LiAuS [No. 70], v_Li^{0} defect, 24-atom host supercell by DFT-PBE => calculated maximum gap around the Fermi energy 1.657 eV, calculated energy of the lowest unoccupied state relative to the highest occupied state 0.000 eV
InGaAl2N4 [No. 82], Ge_Al defect (site 2 of 2), site fraction 1/8 by DFT-PBE => a-axis lattice constant 4.631 Å, c-axis length 9.159 Å, avg. dopant–NN distance (4 neighbors) 1.928 Å, volume change per atom 1.422 %
CoFe, film with its surfaces parallel to the (110) planes, thickness of about 8 Å, with substitution of the outermost Fe by Al by DFT-PBEsol => magnetic moment per atom 1.22 Bohr magnetons per atom
Au3Ag [No. 12], (010) slab, t_film = 5.7 Å by DFT-PBEsol => avg. NN distance rNN 2.756 Å, z_max − z_min of the slab's atomic positions 4.173 Å, minimum distance between any two atoms 2.740 Å
NiAgIn3 [No. 156], (11-20) slab, t_film = 7.0 Å by DFT-PBE => work function 4.18 eV
CoAuSb4 [P2/m], (110) surface, 9.5 Å film by DFT-PBEsol => DOS near EF (about ±0.2 eV) 0.359 states/eV per atom
WMoSe3Te [No. 26] by PBE+D3(BJ) => mean atomic volume 21.0 Å³ per atom
B33 NiTi [Cmcm] by DFT (LDA) => a-axis lattice constant 2.844 Å, b 9.201 Å, c-axis length 3.929 Å, ρ 6.885 g/cc, avg. NN distance rNN 2.483 Å, minimum distance between any two atoms 2.483 Å; vs measured: NiTi (austenite, Pm-3m): density 6.45 g/cm³ (typical value for wire)
WMo3Te4SSe3 [No. 6] by r²SCAN+rVV10 => mean S–neighbor distance (3 nearest neighbors) 2.419 Å, mean Te–neighbor distance (3 nearest neighbors) 2.721 Å
KRbLa2Sn4O12 [No. 139] by DFT-PBE => mean atomic volume 14.0 Å³ per atom
Al, film with its surfaces parallel to the (0001) planes, thickness of about 12 Å, with substitution of the outermost Al by Co by DFT-PBE => avg. NN distance rNN 2.491 Å, thickness d from the bottommost to the topmost atom 8.204 Å, distance from a substituted site to the nearest host atom in the film 2.404 Å
wurtzite AlP [P63mc], (10-10) surface, 13.4 Å film by PBE0@PBE => electron affinity 3.38 eV
MgAl4 [C2/m], (001) surface, 12.5 Å film by DFT-PBEsol => work function 4.35 eV
NaHS [No. 11], (010) slab, t_film = 9.0 Å by DFT-r2SCAN => ionisation energy 5.67 eV
α-cristobalite SiO2 [P41212], (001) surface, 5.3 Å film by PBE+D3(BJ) => electron affinity 4.63 eV; vs measured: SiO2 (phase not stated): electron affinity 0.9 eV
VPtNi [No. 44] by PET-OMat-S (machine-learned potential) (remark: without LO-TO splitting) => highest Γ-point phonon frequency 240 cm-1
Ba2AlTaO6 [No. 123] by DFT (LDA) => a-axis lattice constant 3.976 Å, c-axis length 7.935 Å
K3SbS4 [No. 217], (001) slab, t_film = 19.2 Å by PET-OMAD-S (machine-learned potential) => γ_surf 0.23 J m⁻²
beta-InSe, nanosheet, 3L by DFT (LDA) => calculated bandgap 0.65 eV; vs measured: InSe (P63/mmc): band gap 1.34 eV (as the energy of the lowest free exciton, at 17 K, by optical absorption, on a single crystal)
hexagonal graphite (C), nanosheet, 1L by DFT (LDA) => energy of cleavage 0.15 J m⁻²
SnSSe [No. 186], nanosheet, 1L by HSE06@PBE (remark: doubtful) => electron affinity 5.13 eV
SnPb3Ge4Si4 [Cm] by DFT-PBEsol => ΔEf 0.22 eV atom⁻¹
Ga4AlP5 [I-4] by PET-OMAD-S (machine-learned potential) => min. optical phonon freq. at Γ (imag. as negative) 105.5 cm-1
Pt2CuIn [P4/mmm], Sn substituting for In, 25% Sn by DFT-PBE => a-axis lattice constant 4.074 Å, c-axis length 3.832 Å, avg. dopant–NN distance (12 neighbors) 2.824 Å, volume change per atom 0.193 %